Simulation summary

sodium beryllium gallium chloride NaBe2GaCl6 (C2/c) by DFT-HSE06 → calculated smallest direct gap 5.36 eV, bandgap calculated with spin–orbit coupling (SOC) 5.31 eV
Cu1 In2 O6 Sb1 (R3) by DFT-HSE06 → calculated smallest direct gap 0.56 eV, bandgap calculated with spin–orbit coupling (SOC) 0.46 eV, calculated lowest direct bandgap including spin-orbit interaction 0.47 eV
Rb2Cu3NpF12 (C2) by DFT-HSE06 → calculated smallest direct gap 3.94 eV
LaPmO2Br2 (P4mm) by DFT-HSE06 (remark: 4f levels left out) → calculated smallest direct gap 5.35 eV
barium platinum sulfide BaPt2S3 (P41212) by DFT-HSE06 → calculated smallest direct gap 2.28 eV, bandgap calculated with spin–orbit coupling (SOC) 2.06 eV, calculated lowest direct bandgap including spin-orbit interaction 2.20 eV
H1 In1 O2 (Pnnm) by DFT-HSE06 → calculated smallest direct gap 3.68 eV, bandgap calculated with spin–orbit coupling (SOC) 3.68 eV [measured: H1 In1 O2 (Pmn21): optical gap = 3.7 eV (at an unstated temperature, by diffuse reflectance, on a powder)]
Ge1 S4 Sn2 (Cm) by DFT-HSE06 → calculated smallest direct gap 1.18 eV, bandgap calculated with spin–orbit coupling (SOC) 0.87 eV, calculated lowest direct bandgap including spin-orbit interaction 1.16 eV
rubidium calcium zinc fluoride Rb2CaZnF6 (Fm-3m) by DFT-HSE06 → calculated smallest direct gap 8.37 eV, bandgap calculated with spin–orbit coupling (SOC) 7.99 eV